Computed values

ZrSe$_2$ (zirconium diselenide) [P4$_2$/nmc] / rVV10 / calculated band gap: 0.42 eV; vs experiment: ZrSe2 (P-3m1): band gap 1.18 eV
Bi$_2$I$_2$MnP$_2$ [R$\bar{3}$m], (0001) biaxial strain, ε$_∥$ = -1.5%, ε$_⊥$ = 0 / DFT (LDA) / calculated band gap: 0.00 eV
Ge$_7$Ni$_7$PdSi [Pm] / DFT-PBEsol / calculated band gap: 0.00 eV
GeSi$_2$ [P3m1], under biaxial strain of -0.8% in the (11$\bar{2}$0) plane / DFT-HSE06 / calculated band gap: 0.99 eV
HgZrNSb [P3m1], on the lattice of HgTiNSb / DFT-PBEsol / calculated band gap: 0.00 eV
ordered In$_{0.5}$Ga$_{0.5}$Te, two-dimensional (2D) nanosheet / HSE06@PBE / calculated band gap: 2.03 eV
AgAuPd$_6$Sn$_4$ [P$\bar{3}$m1], at 6 gigapascals / DFT-PBEsol / calculated band gap: 0.00 eV
ordered Sn$_{0.1}$Si$_{0.4}$Ge$_{0.5}$ [I$\bar{4}$], uniaxially strained by +1% along [001], zero transverse strain / HSE06@PBE / calculated band gap: 1.02 eV
ScPb2SbO6 [P4/mmm], +3.6% biaxial strain in the (100) plane, other dimensions held / DFT-r2SCAN / calculated band gap: 2.54 eV
ZrGeO4 [P-4m2] / PBEsol0 / calculated band gap: 3.38 eV
Cl$_6$CsRbZr [F$\bar{4}$3m] / PW91 / calculated band gap: 3.65 eV
MgZnSn4O10 [Amm2] / revTPSS / calculated band gap: 1.54 eV
MgC$_2$ (magnesium acetylide) [I4/mmm] / DFT (LDA) / calculated band gap: 1.15 eV
chalcopyrite silver aluminium selenide / PBE0@PBE / calculated band gap: 2.79 eV; vs experiment: band gap 2.55 eV
CaMnSe$_2$ [I4$_1$/amd] / DFT (LDA) / calculated band gap: 0.62 eV
LaBiAl2O6 [R32] / WC / calculated band gap: 2.63 eV
monoclinic Sn4AsF4Cl [Cm], (010)-plane biaxial strain: +3% / HSE06@PBE / calculated band gap: 1.09 eV
2H-molybdenum ditelluride [P6$_3$/mmc], under biaxial strain of +1% in the (0001) plane / HSE06@PBE / calculated band gap: 1.02 eV; vs experiment: unstrained MoTe2 (P63/mmc): band gap 1.0 eV (single crystal, resistivity versus temperature)
K$_2$CrO$_4$ (potassium chromate(VI)) [Cmcm] / LDA+U / calculated band gap: 3.22 eV
SnSi7 [Cm] / HSE06@PBE (remark: doubtful: the step to a band edge, which was taken from another method's bands, may not hold here) / calculated band gap: 0.66 eV
Co$_7$Fe [P$\bar{6}$m2], under biaxial strain of -0.8% in the (0001) plane / DFT-PBEsol / calculated band gap: 0.00 eV
ordered Sc$_{0.5}$Al$_{0.5}$N [P$\bar{4}$m2] / DFT-PBE / calculated band gap: 2.18 eV
LiHfZr2 [Pmm2], +0.75% uniaxial strain along [001] / DFT-PBEsol / calculated band gap: 0.00 eV
AgBiClSb [R3m], at 1 gigapascals / DFT (LDA) / calculated band gap: 0.67 eV
FeNiO$_2$ [C2/m], +1% uniaxial strain parallel to [010] / DFT-PBEsol / calculated band gap: 0.00 eV
Ba$_2$F$_3$N$_3$Zr$_2$ [P4mm], under biaxial strain of -1.5% in the (001) plane / DFT-PBE / calculated band gap: 0.00 eV
Al$_2$GaN$_3$ [P3m1], under biaxial strain of -3% in the (0001) plane / DFT-PBE / calculated band gap: 2.81 eV; vs experiment: Al2GaN3 (alloy, P63mc): band gap 4.87 eV (film, optical transmittance and reflectance)
GeSb$_2$Te$_4$ (GST124), two-dimensional (2D) nanosheet / DFT-PBE / calculated band gap: 0.39 eV
AgAl$_3$Cu$_2$O$_6$ [C2/m], under biaxial strain of -1.5% in the (001) plane / HSEsol / calculated band gap: 3.22 eV
ordered W$_{0.25}$Mo$_{0.75}$Se$_3$, two-dimensional (2D) nanosheet / DFT-HSE06 / calculated band gap: 0.00 eV
SnWTe4 [P2/m] / LDA (VWN) / calculated band gap: 0.00 eV
AlGaAs2 [Pm] / DFT-HSE06 / calculated band gap: 1.81 eV